First-principles data

Within r2SCAN, Mg₄SiGe₃N₈ in P4̄, no. 81 is found to have a calculated minimum direct band gap of 3.614 eV.

Within CAM-B3LYP, CsLaCdSe3 in Cmcm is found to have a calculated minimum direct band gap of 5.868 eV.

Within LDA, CH₄N₂O in Pnma, no. 62 is found to have a calculated minimum direct band gap of 5.018 eV.

Within GW (G0W0 from HSE06), NaLaO₂ in I4₁/amd, no. 141 is found to have a calculated minimum direct band gap of 5.269 eV.

Within evGW0@r2SCAN, CsAuSe2 in P4/mbm (at 2 GPa) is found to have a calculated minimum direct band gap of 2.640 eV.

Within DD-RSH-CAM, CuC₂N₃ in Pnma, no. 62 ((001) in-plane biaxial strain of +2%) is found to have a calculated minimum direct band gap of 5.865 eV.

Within r2SCAN0, SnGeSe4 in P-42c is found to have a calculated minimum direct band gap of 2.058 eV.

Experiment gives La3TaO7 (Cmcm) a band gap of 4.6 eV (orthorhombic weberite). Within r2SCAN, weberite-type La₃TaO₇ is found to have a calculated minimum direct band gap of 4.072 eV.

Within DD-RSH-CAM, C₄H₁₀N₂S₄ in P2₁/c, no. 14 (applied [010]–[001] shear of +3%) is found to have a calculated minimum direct band gap of 2.814 eV.

In experiments on CuBS2 (I-42d), the optical gap is 3.61 eV (at an unstated temperature, by diffuse reflectance, on a powder). Within HSE06, CuBS2 in I-42d (+1.6% biaxial strain in the (100) plane, other dimensions held) is found to have a calculated minimum direct band gap of 2.885 eV, a total energy per atom referenced to zero strain of 5.469 meV per atom and a mean biaxial stress (tension positive) of 4.006 GPa.

Within LC-ωPBE, beta-Zn₂P₂O₇ is found to have a calculated minimum direct band gap of 12.30 eV and a median optical transition energy of 20.41 eV.

Within HSE06, K₃TaSeTe₃ in R3m, no. 160 (under uniaxial strain of +1% in the [0001] direction, other dimensions fixed) is found to have a calculated minimum direct band gap of 2.065 eV and an orientationally averaged effective hole mass (harmonic average) of 0.713 mₑ.

Ag2SiS3 in P21/c (+3% biaxial strain in the (001) plane) was studied in M06-2X, where its calculated minimum direct band gap equals 5.354 eV.

Te₂PtS₆ in C2/m, no. 12 (uniaxially strained by -0.75% along [010]) was studied in rev-vdW-DF2, where its calculated minimum direct band gap equals 0.568 eV.

Within B1WC, brownmillerite-type Sr₂In₂O₅ is found to have a calculated minimum direct band gap of 2.178 eV.

C₂N₄O₄Se₃ in C2/c, no. 15 was studied in HSE06+D3(BJ), where its calculated minimum direct band gap equals 1.865 eV and its orientationally averaged effective hole mass (harmonic average) equals 3.363 mₑ.

SnIBr2 in C2/m (-2% biaxial strain in the (001) plane) was studied in r2SCANh, where its calculated minimum direct band gap equals 3.110 eV.

In experiments on CuGaTe2 (I-42d), the band gap is 1.23 eV (chalcopyrite). chalcopyrite CuGaTe₂ was studied in GW (G0W0 from PBE), where its calculated minimum direct band gap equals 0.966 eV.

Within HSE06, MgB₂Se₄ in I4/m, no. 87 (cell parameters taken from MgB₂S₄) is found to have a calculated minimum direct band gap of 2.054 eV.

In the lab, unstrained Li3VO4 (Pmn21) shows an optical gap of 3.87 eV (single crystal, UV-visible transmission edge). Within HSE06, Li3VO4 in P2/c (-3% uniaxial strain along [010], other dimensions held) is found to have a calculated minimum direct band gap of 3.928 eV, a total energy per atom referenced to zero strain of 5.334 meV per atom and a uniaxial stress (tension positive) of -6.517 GPa.

Within B1WC, ZrAs₂O₆F₂ in P3̄m1, no. 164 is found to have a calculated minimum direct band gap of 5.620 eV.

Within SCAN, In₂GaAlO₄ in I4̄, no. 82 is found to have a calculated minimum direct band gap of 2.138 eV.

Within B1WC, ScGe2BiTe5 in P3m1 (-1% biaxial strain in the (0001) plane) is found to have a calculated minimum direct band gap of 1.260 eV.

Experiment gives unstrained CaTiO3 (orthorhombic perovskite, Pnma) a smallest direct gap of 3.5 eV (Gamma-Gamma, approximate). tetragonal CaTiO₃ perovskite (applied [100]–[001] shear of +0.75%) was studied in HSE06, where its calculated minimum direct band gap equals 3.835 eV, its total energy per atom referenced to zero strain equals 0.218 meV per atom and its σ_shear equals 0.920 GPa.

Mg₂WMoN₄ in P6̄m2, no. 187 was studied in PBEsol, where its calculated minimum direct band gap equals 1.588 eV.

Al₄SnSiTe₂ in I4̄, no. 82 ((001) biaxial strain, ε∥ = +2%, ε⊥ = 0) was studied in HSE06, where its calculated minimum direct band gap equals 1.573 eV, its total energy per atom referenced to zero strain equals 7.940 meV per atom and its mean biaxial stress (tension positive) equals 2.166 GPa.

Cd₆S₂Se₃Te in Cm, no. 8 ((001) in-plane biaxial strain of -1.6%) was studied in PBEsol, where its calculated minimum direct band gap equals 0.209 eV.

Within HSEsol, Mg3Ga2O6 in R3m is found to have a calculated minimum direct band gap of 4.460 eV.

PbHg₄Se₅ in I4̄m2, no. 119 was studied in AM05, where its calculated minimum direct band gap equals 0.196 eV.

Within B1WC, PdPtSe₂O₆ in P1̄, no. 2 (uniaxially strained by -2% along [001]) is found to have a calculated minimum direct band gap of 2.656 eV.

PbCd₃S₄ in Pm, no. 6 was studied in B3LYP, where its calculated minimum direct band gap equals 2.879 eV and its median optical transition energy equals 6.352 eV.

Within GW (G0W0 from r2SCAN), MgZn5Se2Te4 in P3m1 is found to have a calculated minimum direct band gap of 2.000 eV.